With PBE0, we obtain for EuCd2P2 (P-3m1, trigonal) a Eu spin moment of 6.91 μ_B.
Calculations on α-manganese monosulfide (Fm-3m, cubic) with rVV10 yield a calculated direct gap Eg^dir of 1.03 eV.
With PBE+D3, we obtain for w-indium(III) nitride a volume per atom of 15.7 Å^3/atom. Experiment gives it a volume of 15.39 Å³/atom (diffraction).
Calculations on Eu2ZnGe2OS6 (P-421m, tetragonal) with vdW-DF3-opt2 yield a Eu spin moment of 6.68 μ_B.
With evGW0, we obtain for α-tin(II) selenide (at the r2SCAN+rVV10 geometry) a calculated direct gap Eg^dir of 1.56 eV. Experiment gives it a smallest direct gap of 1.05 eV (orthorhombic layered Pmcn, 300 K, polarised white-light reflection/transmission).
With HSEsol, we obtain for lithium azide (C2/m, monoclinic) a calculated band gap of 5.10 eV.
With BEEF-vdW, we obtain for CsCdInTe3 (C2/c) a heat of formation of -0.67 eV per atom.
Calculations on Sr2ZnSn2OS6 (P-421m, tetragonal) with B3LYP yield a calculated band gap of 3.30 eV. Experiment gives it a band gap of 3.52 eV.